DFT results

formula & space group & system & functional & remark & result & measured \\
\hline
GeSi3C6 & Cm & +2.4% biaxial strain in the (010) plane, other dimensions held & optB88-vdW & - & electronic density of states near the Fermi level (within about 0.2 eV) 0.128 states/eV per atom & - \\
WC-type NbN & No. 187 & - & AM05 & doubtful: it includes the strain energy of another functional's geometry & formation energy -1.45 eV/atom & NbN (phase not stated): formation enthalpy = -56.2 kcal/mol (298 K) \\
B2 CoAl & No. 221 & - & optB88-vdW & - & bulk modulus K 176 GPa & bulk modulus = 162 GPa \\
Pb3Zr2O7 & I4/mmm & - & PBEsol & - & calculated E$_{g}$ 2.01 eV & - \\
Pd4Se3S5 & R3 & - & PET-OMat-S (machine-learned potential) & - & formation energy -0.23 eV/atom & - \\
Li2ZnCdP2 & P-4m2 & +1% uniaxial strain along [100] & PBE & - & volume 17.6 Å³/atom & - \\
Y$_{6}$Co$_{2}$Sn & No. 71 & - & PBE & - & total magnetic moment per atom 0.00 μ_B/atom & - \\
baddeleyite-type TiO$_{2}$ & - & - & PBEsol & - & ⟨d$_{NN}$⟩ (Ti site, 7-fold coordination) 2.016 Å & - \\
Al$_{7}$P$_{3}$As$_{2}$Sb$_{2}$ & No. 160 & -4.5% biaxial strain in the (0001) plane, other dimensions held & r2SCAN & - & average nearest-neighbor distance ⟨d$_{NN}$⟩ 2.376 Å; shortest P nearest-neighbour distance 2.324 Å; longest P–neighbour distance in the first coordination sphere 2.354 Å & - \\
Au4PF & P-43m & - & PBE+D3(BJ) & - & calculated min. direct gap 0.401 eV & - \\
Bi$_{2}$S$_{3}$ & - & two-dimensional (2D) nanosheet, +2% biaxial strain in its plane & HSE06 & - & calculated min. direct gap 2.106 eV & - \\
ZrCl4 & P2/c & -2.4% biaxial strain in the (010) plane & PBE+D3(BJ) & - & volume 26.8 Å³/atom & unstrained ZrCl4 (P2/c): volume = 27.82 Å³/atom (diffraction) \\
CuAu-type In$_{0.5}$Ga$_{0.5}$P & - & - & GFN1-xTB (tight binding) & - & volume 24.1 Å³/atom & - \\
LiGaMo2O8 & P-1 & -1.2% biaxial strain in the (010) plane & PBEsol & - & volume 12.7 Å³/atom & unstrained LiGaMo2O8 (P-1): volume = 12.93 Å³/atom (293 K, diffraction) \\
Al$_{2}$S$_{2}$Te & No. 109 & - & SevenNet-0 (machine-learned potential) & without LO-TO splitting & highest Γ-point phonon frequency 430 cm-1 & - \\
ordered In$_{0.75}$Ga$_{0.25}$Sb & No. 25 & - & PBE & without LO-TO splitting & highest Γ-point phonon frequency 193 cm-1 & - \\